Computed values

Task: estimate the r2SCAN meta-GGA result for ScFe4Al8 (I4/mmm).
Answer: largest atom-resolved magnetic moment 1.92 μ_B, magnetization 0.42 T, absolute spin polarisation at the Fermi level 44 % and energy of the lowest non-ferromagnetic order relative to the ferromagnetic state 10 meV per magnetic atom
In the lab, it shows an ordered moment of 1.19 μB (single crystal, for Fe, 8 K, single-crystal neutron diffraction).

Task: estimate the r2SCAN meta-GGA result for the (211) surface of CsCoAlF6 (Imma) (remark: may be polar).
Answer: surface energy σ 0.7 J m-2

Q: What does DFT (PBEsol) give for Fe5Ni2 (C2/m)?
A: The bulk modulus B0 is 204 GPa.

Task: estimate the r2SCAN meta-GGA result for the (1 2 1) surface of TlCrO3 (Pnma).
Answer: surface energy σ 1.2 J m-2